Calculated properties

We ran r2SCAN+U on CaF8Mg2V (Cmmm) and found that its unsigned quadrupole coupling constant (QCC) of Mg is 6.04 MHz, its Mg NQR frequency ν_NQR (highest line) is 1.75 MHz, its zz component of the V electric-field-gradient tensor in its principal axis system is -0.50 ×10²¹ V/m², its ηQ(V) is 0.99, its unsigned quadrupole coupling constant (QCC) of V is 0.625 MHz and its V NQR frequency ν_NQR (highest line) is 0.120 MHz.

When In3RuSc3Si2 (P-62m) is calculated with DFT (r2SCAN), the unsigned quadrupole coupling constant (QCC) of Ru is 50.7 MHz, the Ru NQR frequency ν_NQR (highest line) is 15.2 MHz, the zz component of the In electric-field-gradient tensor in its principal axis system is -14.1 ×10²¹ V/m², the ηQ(In) is 0.45, the unsigned quadrupole coupling constant (QCC) of In is 264 MHz and the In NQR frequency ν_NQR (highest line) is 43.2 MHz.

When BaInNaTe3 (P21/m) is calculated with r2SCAN+rVV10, the unsigned quadrupole coupling constant (QCC) of Ba is 27.4 MHz, the Ba NQR frequency ν_NQR (highest line) is 13.9 MHz, the zz component of the In electric-field-gradient tensor in its principal axis system is 6.43 ×10²¹ V/m², the ηQ(In) is 0.92, the unsigned quadrupole coupling constant (QCC) of In is 120 MHz and the In NQR frequency ν_NQR (highest line) is 18.6 MHz.

We ran DFT (r2SCAN) on AlB2-type CaGa2 and found that its unsigned quadrupole coupling constant (QCC) of Ga is 22.1 MHz and its Ga NQR frequency ν_NQR (highest line) is 11.0 MHz. Measurements on CaGa2 (P63/mmc) find a quadrupole coupling of 18.3 MHz (for Ga, for ⁶⁹Ga, by nuclear magnetic resonance, on a powder).

When Ga2Hf (Imma) is calculated with DFT (r2SCAN), the unsigned quadrupole coupling constant (QCC) of Ga is 24.6 MHz and the Ga NQR frequency ν_NQR (highest line) is 12.3 MHz.

When Ca2Cl8PuRb (P2/m) is calculated with r2SCAN+U, the unsigned quadrupole coupling constant (QCC) of Ca is 1.42 MHz and the Ca NQR frequency ν_NQR (highest line) is 0.295 MHz.

We ran r2SCAN+U on HfNpO6Sr2 (C2/m) and found that its unsigned quadrupole coupling constant (QCC) of Hf is 420 MHz and its Hf NQR frequency ν_NQR (highest line) is 89.9 MHz.

We ran DFT (r2SCAN) on Hf2MgPd3 (P4/mmm) and found that its unsigned quadrupole coupling constant (QCC) of Hf is 23.4 MHz and its Hf NQR frequency ν_NQR (highest line) is 5.00 MHz.

When Cu3F12PdRb2 (R-3m) is calculated with r2SCAN+U, the unsigned quadrupole coupling constant (QCC) of Cu is 114 MHz and the Cu NQR frequency ν_NQR (highest line) is 57.2 MHz.

We ran r2SCAN+rVV10 on BCl2Zr2 (R-3m) and found that its unsigned quadrupole coupling constant (QCC) of B is 0.040 MHz, its B NQR frequency ν_NQR (highest line) is 0.020 MHz, its zz component of the Cl electric-field-gradient tensor in its principal axis system is 0.70 ×10²¹ V/m², its ηQ(Cl) is 0.00, its unsigned quadrupole coupling constant (QCC) of Cl is 1.38 MHz and its Cl NQR frequency ν_NQR (highest line) is 0.688 MHz.

When CmCoH6 (R-3m) is calculated with DFT (r2SCAN), the unsigned quadrupole coupling constant (QCC) of H is 0.074 MHz and the H NQR frequency ν_NQR (highest line) is 0.063 MHz.

When Cs6I4S (R-3c) is calculated with r2SCAN+rVV10, the unsigned quadrupole coupling constant (QCC) of S is 0.116 MHz and the S NQR frequency ν_NQR (highest line) is 0.058 MHz.